| Compound | Symmetry | System | Method | Result | experimental value |
|---|---|---|---|---|---|
| ordered CdS0.5Te0.5 | I-42d | - | GGA-PBEsol | calculated largest energy gap near the Fermi level 0.675 eV; calculated occupied-unoccupied gap 0.675 eV | - |
| ZrTiGe2O8 | Cm | neutral O vacancy (site 7 of 8), 36-atom cell | r²SCAN-L | calculated largest energy gap near the Fermi level 2.092 eV; calculated occupied-unoccupied gap 2.092 eV | - |
| rhodium(III) sulfide (Rh2S3) | Pbcn | O_S (site 1 of 2), on 1 of 24 sublattice sites | DSH+SOC | calculated largest energy gap near the Fermi level 0.959 eV; calculated occupied-unoccupied gap 0.959 eV | undoped Rh2S3 (Pbcn): band gap 0.8 eV (300 K, thermal activation) |
| ordered InTe0.25S0.75 | Pm | V_Te⁰, supercell of 32 atoms | TM | calculated largest energy gap near the Fermi level 1.220 eV; calculated occupied-unoccupied gap 1.220 eV | - |
| ordered In0.75Al0.25P0.25As0.75 | Pm | Al_i⁰, supercell of 32 atoms | HSE | calculated largest energy gap near the Fermi level 0.734 eV; calculated occupied-unoccupied gap 0.000 eV | - |
| chromium sulfide chloride (CrSCl) | Pmmn | Cu_i⁰, supercell of 24 atoms | sX-LDA | calculated largest energy gap near the Fermi level 0.440 eV; calculated occupied-unoccupied gap 0.000 eV; net spin magnetization integrated over the cell 25 μ_B; largest atomic spin magnetic moment 3.604 μ_B | - |
| Ag3NaS2 | Fd-3m | V_S⁰, supercell of 24 atoms | r²SCAN+D3(BJ) | calculated largest energy gap near the Fermi level 0.832 eV; calculated occupied-unoccupied gap 0.832 eV | - |
| stannite-type copper zinc germanium sulfide | - | Cl_S, 3.12% Cl doping | PBE0-1/3 | calculated largest energy gap near the Fermi level 2.268 eV; calculated occupied-unoccupied gap 2.268 eV; net spin magnetization integrated over the cell 1 μ_B; largest atomic spin magnetic moment 0.244 μ_B | undoped Cu2ZnGeS4 (stannite, I-42m): band gap 2.25 eV (300 K, direct) |
| chalcopyrite CuBSe2 | - | Ag_Cu, on 1 of 10 sublattice sites | mTASK | calculated largest energy gap near the Fermi level 2.329 eV; calculated occupied-unoccupied gap 2.329 eV | - |
| MgHgSeTe | Pmm2 | - | HSE | calculated largest energy gap near the Fermi level 1.196 eV; calculated occupied-unoccupied gap 1.196 eV | - |
| NaF3 | R-3m | Cl_F (4-fold site), on 1 of 24 sublattice sites | r²SCAN | calculated largest energy gap near the Fermi level 1.452 eV; calculated occupied-unoccupied gap 1.452 eV | - |
| wurtzite InP | P63mc | - | DD-PBE0 | calculated largest energy gap near the Fermi level 1.228 eV; calculated occupied-unoccupied gap 1.228 eV | InP (P63mc): band gap 1.42 eV (nanostructure, 300 K, photoluminescence) |